First-principles data

TiW (Cmmm, #65), uniaxially strained by +3% along [010], zero transverse strain | EAM (force field) | E_strained − E_unstrained: 14.06 meV/atom | longitudinal stress in uniaxial tension (+) or compression (−): 8.712 GPa
AuBiH₄ (Cmmm, #65), at 2 gigapascals | rev-vdW-DF2 | longest Au–X distance (X = first-shell neighbor): 1.927 angstrom | ΔV/V0: -3.661 %
Cd6STe5 (P-4m2) | r²SCAN | me*: 0.09 m0
TiSiO₄ (P6₃mc, #186) | r2SCAN+rVV10 | volume: 20.4 Å³/atom
cubic BaTiO₃ (Pm-3m, #221), -4.5% equibiaxial strain in (001), other strain components zero | MACE-MPA-0 (machine-learned potential) | lowest optical-branch frequency at the BZ center (negative for an imaginary mode): -171.0 cm^-1
Cu₂InAlSe₄ (P-3m1, #164) | r²SCAN | calculated direct gap Eg,dir: 1.161 eV
InGaAlP3 (P3m1), +3% biaxial strain in the (0001) plane | r²SCAN | volume: 23.1 Å³/atom
PbSiGe₂ (P-4m2, #115), under biaxial strain of +0.5% in the (001) plane | PBEsol | average DOS within approximately ±0.2 eV of the Fermi level: 0.088 states/eV per atom | E_strained − E_unstrained: 0.342 meV/atom | average of the two in-plane principal stresses (tension taken as positive): 0.449 GPa
alpha-CsPbI₃ | PBE+D3(BJ) | bulk elastic modulus: 18 GPa [measured: CsPbI3 (Pnma): bulk modulus 14 GPa (powder, synchrotron XRD in a diamond anvil cell)]
PtSe2, sheet | r²SCAN | conduction band minimum below the vacuum level: 4.39 eV
Ti₃C₂F (P-4m2, #115) | PBEsol | average DOS within approximately ±0.2 eV of the Fermi level: 0.843 states/eV per atom
hexagonal close-packed Mg, under biaxial strain of +3% in the (10-10) plane | MEAM (force field) | E_strained − E_unstrained: 8.384 meV/atom | average of the two in-plane principal stresses (tension taken as positive): 1.840 GPa
CuAu (P4/mmm, #123), at the lattice parameters of CuIn | PBEsol | average DOS within approximately ±0.2 eV of the Fermi level: 0.352 states/eV per atom
GeSi2 (Cm), -0.8% uniaxial strain along [010] | PET-OMat-S (machine-learned potential) | E_strained − E_unstrained: 0.557 meV/atom | longitudinal stress in uniaxial tension (+) or compression (−): -0.964 GPa
Ca₂ZrTiO₆ (P4/mmm, #123) | HSE06 | calculated direct gap Eg,dir: 3.994 eV
CsReN₂F₂ (C2/c, #15), -2% axial strain in the [100] direction | PET-OMat-S+D3(BJ) (machine-learned potential) (remark: doubtful: it relaxed to a cell whose proportions differ from the given one's by over 8%) | volume: 19.3 Å³/atom
B₆N₅P (P-6m2, #187), at 2 gigapascals | r2SCAN+D3(BJ) | volume: 9.7 Å³/atom
Ti₄NbN₅ (R-3m, #166), uniaxially strained by +3% along [0001], zero transverse strain | LDA | nearest-neighbor distance averaged over all atoms: 2.118 angstrom | shortest bond length from Ti to its first coordination sphere: 2.101 angstrom | longest Ti–X distance (X = first-shell neighbor): 2.117 angstrom
In3Al2BAs6 (Cm) | AM05 | E_f: -0.13 eV per atom
VMoSe₂ (P-3m1, #164) | MACE-MPA-0 (machine-learned potential) | lowest optical-branch frequency at the BZ center (negative for an imaginary mode): 155.1 cm^-1
Zn₃SeTe₂ (P3m1, #156) | PBEsol | calculated direct gap Eg,dir: 0.541 eV
Ba₂SnTiO₆ (Fm-3m, #225) | PBE | calculated bandgap energy: 2.71 eV
cubic CsSnBr₃, at 0.5 gigapascals | PBE | unit-cell edge length a: 5.849 angstrom | crystallographic density Dx: 4.078 g/cc | nearest-neighbor distance averaged over all atoms: 3.167 angstrom | average Sn-site bond length (6 nearest neighbors): 2.924 angstrom [measured: CsSnBr3 (Pm-3m) at ambient pressure: a = 5.802 Å (powder X-ray diffraction)]
Cd₂ZnTe₃ (I-4m2, #119), at 4 gigapascals | PBE | calculated bandgap energy: 1.11 eV
Ni3Al5 (P4/mmm), +1% biaxial strain in the (001) plane | LDA | calculated bandgap energy: 0.00 eV
BaSrTi₂O₆ (P4mm, #99), +1.2% axial strain in the [100] direction | PBE | lattice parameter c: 8.122 angstrom | crystallographic density Dx: 5.389 g/cc | nearest-neighbor distance averaged over all atoms: 2.081 angstrom | shortest bond length from O to its first coordination sphere: 1.813 angstrom | longest O–X distance (X = first-shell neighbor): 2.010 angstrom | mean lateral strain ε_lat: -0.460 %
ordered Si₀.₇₅Ge₀.₂₅O₂ (R-3, #148) | PBEsol | unit-cell edge length a: 6.467 angstrom | lattice parameter c: 7.642 angstrom | crystallographic density Dx: 5.127 g/cc | nearest-neighbor distance averaged over all atoms: 1.811 angstrom | shortest bond length from Si to its first coordination sphere: 1.784 angstrom | longest Si–X distance (X = first-shell neighbor): 1.867 angstrom
Hf2ZrS3Se3 (P3m1), +1.5% biaxial strain in the (0001) plane, other dimensions held | r2SCAN+D3(BJ) | me*: 0.55 m0
MnSeO4 (Cmcm), spins ferromagnetic | PBE+U | maximum local spin moment: 4.123 Bohr magnetons [measured: MnSeO4 (α, NiSO4 type, Cmcm): ordered moment 4.76 μB (for Mn, 5 K, neutron diffraction)]
SnSiO4 (Cmmm), -2% biaxial strain in the (001) plane | PBEsol (remark: without LO-TO splitting) | maximum zone-center phonon frequency (no LO-TO splitting): 868 cm^-1
Janus SnSSe (P3m1, #156) | optB88-vdW | hole effective mass mh* harmonically averaged over directions: 0.611 m0 | VRH shear modulus G: 19.13 GPa | VRH Young's modulus: 48.34 GPa | single-crystal elastic constant C11: 102.6 GPa | single-crystal elastic constant C12: 29.07 GPa
Na₃MnCPO₇ (P2₁/m, #11), +2% axial strain in the [001] direction | PBE+U | net spin moment: 0.38 μB/atom